Heusler DyPd2Sn: theory against experiment

Volume
- calculated, SevenNet-l3i5 (machine-learned potential): 19.64 Å³/atom
- calculated, PBE: 19.59 Å³/atom
- calculated, PBEsol: 18.71 Å³/atom
- calculated, r2SCAN: 19.15 Å³/atom
- expt.: 18.97 Å³/atom (diffraction)

Lattice constant a
- calculated, PBEsol: 6.689 Å
- expt.: 6.72 Å (diffraction)